[r²SCAN+rVV10] PaC (space group #225): ΔH_f = -0.58 eV atom⁻¹
[r2SCAN] β-PtO2, (110)-oriented surface: work function φ = 7.03 eV
[r2SCAN] CuBSeS (space group #33): net magnetic moment μ = 0.00 μ_B/atom
[r2SCAN] Ni4ZnSb2 (space group #160): calculated E_g = 0.00 eV
[r²SCAN] AlSb on AlGa3Sb4 at +0.9% strain, cation first (remark: positive if it keeps its carrier in the second material): VB offset = 0.293 eV, conduction band edge discontinuity at the interface = 0.519 eV
[r2SCAN] TbCo2P2 (space group #139): ΔH_f = -1.04 eV atom⁻¹
[r2SCAN] BaRu2GeAs (space group #107): crystal density = 7.63 g cm⁻³, energy above the lowest-energy combination of other phases = 15 meV atom⁻¹, cohesive energy (E_coh) = 4.94 eV atom⁻¹, N(E_F) = 0.44 per eV per atom
[HSE (32% exact exchange)] C impurity in Al18Ga30N48 strained by −0.5%: energy relative to the unstrained binaries = 16 meV per cation
[r2SCAN] K2ZnF4 (space group I4/mmm): ΔH_f = -2.87 eV atom⁻¹
[RPBE] zincblende HgSe (space group #216), compare: structure: volume calculated with the RPBE functional = 32.06 A^3/atom, energy of formation E_f at the RPBE level = -0.062 eV atom⁻¹ [measured: volume 28.15 Å³/atom (diffraction), formation enthalpy -10.35 kcal/mol (298 K)]
[PBEsol] CaCdSi (space group #194): ΔH_f = -0.38 eV atom⁻¹
[r2SCAN] ZrO2: monoclinic ZrO2 with 1 Nb added, and 2 O and 1 Zr removed, in charge state +2, structure af058a: energy change from the start = -0.41 eV
[r2SCAN] D022 HfAl3: calculated E_g = 0.00 eV
[r2SCAN] RbAcMo2O8 (space group #12): ΔH_f = -2.60 eV atom⁻¹
[r2SCAN] Na3ErF6 (space group R3): crystal density = 4.12 g cm⁻³, energy above the lowest-energy combination of other phases = 48 meV atom⁻¹
[r²SCAN+rVV10] PbIF (space group #129): net magnetic moment μ = 0.00 μ_B/atom
[r²SCAN+U, scaled to measurement] Ba2ZnCl6 (space group #7): Mn²⁺ emission energy (r2SCAN+U) = 1.85 eV
[HSE06] GaAlS3 (space group #164): calculated smallest direct band-gap energy E_g,dir = 2.75 eV
[LDA (rigid bands)] CN|Si3|Br at +2% strain with 20×10¹² holes per cm²: electric-field-induced change in E_g = -51 meV, applied gate bias = -6.25 V, capacitance-equivalent thickness t_CET = 1.78 nm
[r2SCAN] Si: the Si(001) surface with 3 P and 3 H added, and 2 Si removed, structure bd3f89: energy change from the start = -3.67 eV
[PBE] CaAuSb (space group P63/mmc), (10-11) surface: E_surf = 0.49 J/m2
[r²SCAN+rVV10] BaBe2O3 (space group #146), (0001)-oriented surface: E_surf = 0.35 J/m2
[HSE (32% exact exchange)] Sn impurity in Al36Ga12N48 strained by −2%: energy relative to the unstrained binaries = 50 meV per cation
[r²SCAN+rVV10] LiPdIn2 (space group #225): crystal density = 8.22 g cm⁻³, energy above the lowest-energy combination of other phases = 2 meV atom⁻¹, cohesive energy (E_coh) = 3.36 eV atom⁻¹, N(E_F) = 0.23 per eV per atom